- orthorhombic Mo<sub>2</sub>C: r2SCAN+D3 lattice constant a 4.706 Å, lattice constant b 6.031 Å, lattice constant c 5.192 Å; vs expt.: a = 4.737, b = 6.032, c = 5.202 Å (powder XRD, on the paper's own axes)
- NaSi3BO8 (space group P-1): B3LYP lattice constant a 6.858 Å, lattice constant b 7.277 Å, lattice constant c 7.502 Å, cell angle α 115.01 degrees, cell angle β 100.82 degrees, cell angle γ 106.95 degrees; vs expt.: a = 7.839, b = 12.373, c = 6.807 Å (triclinic feldspar, B ordered in T1o, single crystal, 300 K, C-1 setting, single-crystal X-ray diffraction, on the paper's own axes)
- Na2O2 (space group P-62m): PBE lattice constant a 6.277 Å, lattice constant c 4.508 Å; vs expt.: a = 6.22, c = 4.47 Å (hexagonal)
- scheelite-type PbWO4 (space group I41/a): LDA lattice constant a 5.399 Å, lattice constant c 11.668 Å; vs expt.: a = 5.46, c = 12.002 Å (1 K, diffraction)
- YGa<sub>2</sub> (space group P6/mmm): HSE06 lattice constant a 4.189 Å, lattice constant c 4.144 Å; vs expt.: a = 4.2, c = 4.1 Å
- Pb<sub>2</sub>VO<sub>2</sub>(SeO<sub>3</sub>)<sub>2</sub>Cl (space group P2<sub>1</sub>): AM05 lattice constant a 8.488 Å, lattice constant b 5.304 Å, lattice constant c 10.870 Å, cell angle β 112.44 degrees; vs expt.: a = 8.333, b = 5.317, c = 10.71 Å (single crystal, 293 K, single-crystal X-ray diffraction, on the paper's own axes)
- La<sub>4</sub>FeSb<sub>2</sub>Se<sub>10</sub> (space group Pbcm): r2SCAN0 lattice constant a 15.666 Å, lattice constant b 7.975 Å, lattice constant c 13.997 Å; vs expt.: a = 15.596, b = 7.869, c = 13.96 Å (293 K, diffraction, on the paper's own axes)
- paratellurite (TeO<sub>2</sub>): MS2 lattice constant a 4.839 Å, lattice constant c 7.620 Å; vs expt.: a = 4.812, c = 7.616 Å (α (paratellurite), Guinier X-ray powder diffraction)